First-principles data

rhombohedral VLi8O6 (No. 148) | DFT (LDA) (remark: doubtful) | density of states within about 0.4 eV of the Fermi energy 0.245 states/eV per atom | spin polarization near the Fermi level 97.79 %
VMoS2Te2 (P3m1) | PBE+D3(BJ) | net magnetic moment μ 0.12 μB/atom
orthorhombic Ga2NiLa (No. 65), at 12 GPa | DFT (LDA) | mean atomic volume 17.0 Å3/atom
rhombohedral ordered AlP0.5As0.5 (No. 160), +1.5% uniaxial strain along [0001] | PET-OMAD-S (machine-learned potential) | mean atomic volume 21.8 Å3/atom
B1 lithium chloride, +2% biaxial strain in the (001) plane, other dimensions held | DFT-r2SCAN (remark: doubtful) | average nearest-neighbor distance 2.541 Å | minimum first-shell distance around Li 2.541 Å | longest Li–neighbour distance in the first coordination sphere 2.591 Å
Ni3Cu3Sn2 (R-3m), at 20 GPa | DFT-PBE | volumetric strain -10.52 %
orthorhombic lithium orthosilicate (No. 63) | rigid-ion Morse (force field) | bulk modulus B 120 GPa
ScSbSeTe2, sheet, +1% uniaxial strain along a shortest lattice vector, other dimensions held | DFT (LDA) (remark: doubtful: the k-points may have missed a band edge, or a crossing of bands) | E_vac − E_VBM 6.06 eV
PbCdSSe (P63mc), -1.5% uniaxial strain along [0001] | DFT-PBE | strain energy per atom 1.332 meV per atom | σ (uniaxial, tension positive) -0.884 GPa
RhCo2 (P-6m2) | DFT-PBE | net magnetic moment μ 1.37 μB/atom
zinc-blende cadmium oxide, +1.5% biaxial strain in the (001) plane, other dimensions held | DFT-PBEsol | lowest ω_opt(Γ) (< 0 if imaginary) 311.2 cm-1
tetragonal tungsten trisulfide (No. 130), at 6 GPa | DFT (LDA) | calculated bandgap energy 0.00 eV
rhombohedral AlRh4Zr2As (No. 166) | PET-OMAD-S (machine-learned potential) | lowest ω_opt(Γ) (< 0 if imaginary) -25.84 cm-1
trigonal Al2EuSi2 (No. 164) | DFT-PBE | formation energy -0.37 eV/atom
RuRh3Co2 (C2/m), -1.2% biaxial strain in the (001) plane | DFT-PBEsol (remark: doubtful) | strain energy per atom 7.394 meV per atom
anatase (titanium dioxide), +3% biaxial strain in the (001) plane, other dimensions held | DFT-PBEsol (remark: without LO-TO splitting) | ω_max(Γ) 544 cm-1 [measured: unstrained TiO2 (anatase, I41/amd): highest zone-centre phonon 639 cm⁻¹ (powder, Raman)]
orthorhombic ordered Mg0.4Zn0.6O (No. 44), +1% biaxial strain in the (010) plane, other dimensions held | MACE-MPA-0+D3(BJ) (machine-learned potential) | strain energy per atom 2.267 meV per atom | mean biaxial stress (tension positive) 2.939 GPa
monoclinic YScLi2S4 (No. 12) | DFT-PBE | mean atomic volume 19.3 Å3/atom
rhombohedral KS3I (No. 160) | DFT-r2SCAN (remark: doubtful: the gap is so narrow that the bands may be crossed or inverted) | calculated lowest direct band-gap energy E_dir 0.056 eV
tetragonal ordered Sn0.5Si0.5O2 (No. 82), on the lattice of GeSiO4 | DFT-PBEsol (remark: doubtful) | hole eff. mass (directional harmonic avg.) 3.175 mₑ
ScBiAl2O6 (R3), +1.6% uniaxial strain along [0001] | GW (G0W0 from PBEsol) (remark: doubtful: the step to a band edge, which was taken from another method's bands, may not hold here) | calculated bandgap energy 4.45 eV
orthorhombic ordered Hf0.25Zr0.25Ti0.5O2 (No. 21), +2.4% uniaxial strain along [001] | MACE-MPA-0 (machine-learned potential) | mean atomic volume 13.3 Å3/atom
orthorhombic Si3Ge2Sn (No. 44), +0.5% biaxial strain in the (001) plane | GFN1-xTB (tight binding) | strain energy per atom 0.392 meV per atom | mean biaxial stress (tension positive) 0.516 GPa
double perovskite Ba2ScNbO6 (Fm-3m) | RPBE | lowest ω_opt(Γ) (< 0 if imaginary) 107.2 cm-1
Tl2In2V2O7 (P-3m1) | PBE+U | formation energy -1.84 eV/atom
orthorhombic AuGdAs (No. 62) | PBE+U | cell parameter a 7.071 Å | b-axis length 4.193 Å | lattice parameter c 8.791 Å
trigonal Al2CrF9 (No. 164) | DFT-r2SCAN | calculated Eg sampled on the k-grid (possibly larger than the full-zone gap, set to 0 when less than 0.1 eV) 3.12 eV
gamma-Si3N4 (Fd-3m), +0.75% biaxial strain in the (001) plane | DFT-PBEsol | mean atomic volume 8.4 Å3/atom [measured: unstrained Si3N4 (P63/m): volume 10.40 Å³/atom (295 K, diffraction)]
trigonal ordered In0.75Ga0.25Se0.5S0.5 (No. 156), -3% biaxial strain in the (0001) plane | PBE+D3 | calculated lowest direct band-gap energy E_dir 1.150 eV
orthorhombic ordered InSe0.5S0.5 (No. 31), +0.8% biaxial strain in the (001) plane | PBE+D3 | hole eff. mass (directional harmonic avg.) 0.590 mₑ
trigonal K2BiAsSnS6 (No. 143), +3% biaxial strain in the (0001) plane, other dimensions held | DFT (LDA) | calculated lowest direct band-gap energy E_dir 1.523 eV
monoclinic NiCoSi2 (No. 4), +3% uniaxial strain along [001] | DFT (LDA) | calculated bandgap energy 0.00 eV